Crystal & Symmetry & Method & V/N [Å3/atom] & experimental value \\
\hline
LiCuGa2S4 & Fmm2 & DFT (PBEsol) & 19.1 & - \\
BaSrZrRuO6 & Pmmm & DFT (PBEsol) & 13.2 & - \\
ordered Ta$_{0.5}$Nb$_{0.5}$MoAs$_4$ & Cm, #8 & PET-OMAD-S (machine-learned potential) & 17.1 & - \\
AlInSe$_3$ & R32, #155 & DFT (PBE) & 23.8 & - \\
Ge3Si3N8 & C2 & DFT (PBEsol) & 10.4 & - \\
PtHfSi & Pnma, #62 & MACE-MPA-0 (machine-learned potential) & 16.3 & volume = 15.91 Å³/atom (diffraction) \\
spinel magnesium indium oxide & Fd$\bar{3}$m, #227 & DFT (PBEsol) & 13.1 & - \\
SiGe & P1 & DFT (LDA) & 18.5 & - \\